According to HSE06, CsVP2S7 in C2 has a volume of 26.9 Å³/atom. In experiments on it, the volume is 24.78 Å³/atom (293 K, diffraction).
At the PBEsol level, Sc4Pd4SnPb in P4/m shows a volume of 18.7 Å³/atom.
According to r²SCAN, Nb4AlSiC2 in P-6m2 has a volume of 14.2 Å³/atom.
At the PBEsol level, La₃Sb in Pm3̄m shows a volume of 29.5 Å³/atom.